Task: estimate the GGA-PBEsol result for wolframite nickel tungstate (-1.5% uniaxial deformation along [001]).
Answer: volume 10 Å³/atom
When unstrained NiWO4 (P2/c) is measured, the volume is 10.65 Å³/atom (diffraction).

Q: What does r2SCAN meta-GGA give for ordered Hf0.75Zr0.25SiS in I4mm (+1.6% equibiaxial strain in (100))?
A: The volume is 17 Å³/atom.